DFT results

Bi1 S1 Sb1 Te2 in R3m
functional: PBE+D3(BJ)
lattice parameter a: 4.196 Å
lattice parameter c: 28.93 Å
density ρ: 6.979 g cm⁻³
mean nearest-neighbour distance: 2.927 Å
shortest Bi–X distance (X in the first shell): 3.026 Å
longest Bi bond length in the first coordination shell: 3.278 Å

brookite TiO2 in Pbca, -0.8% biaxial strain in the (010) plane
functional: GGA-PBE
lattice parameter a: 5.124 Å
length of lattice vector b: 9.325 Å
lattice parameter c: 5.452 Å
density ρ: 4.072 g cm⁻³
mean nearest-neighbour distance: 1.881 Å
shortest O–X distance (X in the first shell): 1.860 Å
expt.: TiO2 (Pbca): a = 5.145, b = 9.184, c = 5.447 Å (diffraction, on the paper's own axes); unstrained TiO2 (brookite, Pbca): density 4.13 g/cm³ (specific gravity)

Ni3 Sb4 Y3 in I-43d
functional: GGA-PBE
lattice parameter a: 9.487 Å

EuSc2Se4 in Pnma
functional: PBE+U
lattice parameter a: 12.25 Å
length of lattice vector b: 3.965 Å
lattice parameter c: 14.36 Å

Eu3Ag8Sn3 in Pnnm
functional: PBE+U
lattice parameter a: 9.816 Å
length of lattice vector b: 14.31 Å
lattice parameter c: 4.796 Å

Nb3 Se8 W1 in Cmmm, under 6 GPa pressure
functional: r²SCAN
lattice parameter a: 8.767 Å
length of lattice vector b: 8.794 Å
lattice parameter c: 6.777 Å
density ρ: 6.956 g cm⁻³
mean nearest-neighbour distance: 2.495 Å
average distance from the Se site to its 3 nearest neighbors: 2.519 Å

Bi1 Pb1 in C2/m, uniaxially strained by -1% along [100]
functional: GGA-PBE
lattice parameter a: 15.77 Å
length of lattice vector b: 4.767 Å
lattice parameter c: 7.470 Å
density ρ: 9.885 g cm⁻³
mean nearest-neighbour distance: 3.197 Å
shortest Pb–X distance (X in the first shell): 3.166 Å

Ba2Bi in I4/mmm, +1% biaxial strain in the (001) plane
functional: GGA-PBE
lattice parameter a: 5.426 Å
lattice parameter c: 19.23 Å
density ρ: 5.675 g cm⁻³
mean nearest-neighbour distance: 3.637 Å
shortest Ba–X distance (X in the first shell): 3.585 Å
longest Ba bond length in the first coordination shell: 4.697 Å